TlAgTe2 (I-4m2) was studied in DFT-HSE06, where its volume per atom equals 29.0 Å³ per atom. When it is measured, the volume is 29.23 Å³/atom (diffraction).